Computed values

Compound & Symmetry & System & Method & Computed width of the largest electronic gap close to E$_F$ [eV] & Computed ε(lowest unoccupied) − ε(highest occupied) [eV] & observed \\
\hline
fluorite CeO$_2$ & - & - & PBEsol+U & 2.370 & 2.370 & optical gap 3.25 eV (from O 2p to Ce 4f states, at an unstated temperature, by diffuse reflectance) \\
trigonal Ba5 O15 Ta4 & No. 164 & As dopant on an O site (As$_{\mathrm{O}}$) (site 3 of 3), 1 in 15 & DD-r2SCANH & 1.043 & 0.000 & undoped Ba5 O15 Ta4 (P-3m1): band gap 4.5 eV (powder, diffuse reflectance) \\
rhombohedral O6 Sr3 W1 & No. 148 & - & HLE17 & 3.387 & 3.387 & - \\
triclinic Mg1 S7 Te1 Zn7 & No. 1 & neutral Mg on the Zn site (Mg$_{\mathrm{Zn}}$) (site 2 of 7), 32-atom cell & DFT (LDA) & 0.938 & 0.938 & - \\
orthorhombic O7 Sb1 Y3 & No. 63 & - & DD-PBE0 & 5.769 & 5.769 & - \\
cubic Hg3 Mg1 Se4 & No. 215 & Br dopant on a Se site (Br$_{\mathrm{Se}}$), 1 in 16 & DFT-HSE06 & 0.736 & 0.000 & - \\
CsLiFeS2 & Cmme & - & r2SCAN+rVV10 & 1.013 & 1.013 & - \\
benitoite-type BaSi$_4$O$_9$ & - & Ge dopant on a Si site (Ge$_{\mathrm{Si}}$) (6-fold site), 1 in 8 & DFT-HSE06 & 6.098 & 6.098 & - \\